CaCO3 (P-1, no. 2) by DFT (r2SCAN) (remark: without LO-TO splitting) → highest phonon wavenumber at q = 0 (without LO–TO splitting) 1487 cm^-1; vs expt.: CaCO3 (Pnma): highest zone-centre phonon = 1575 cm⁻¹ (298 K, Raman spectroscopy)
Sr2Mn3H2P4O16 (P21/c, no. 14) by r2SCAN+U (remark: without LO-TO splitting) → highest phonon wavenumber at q = 0 (without LO–TO splitting) 2591 cm^-1
Cu3Ti2 (I4/mmm, no. 139) by DFT (r2SCAN) (remark: has imaginary modes; without LO-TO splitting) → highest phonon wavenumber at q = 0 (without LO–TO splitting) 257 cm^-1
SrCs4I6 (R-3c, no. 167) by r2SCAN+rVV10 (remark: without LO-TO splitting) → highest phonon wavenumber at q = 0 (without LO–TO splitting) 131 cm^-1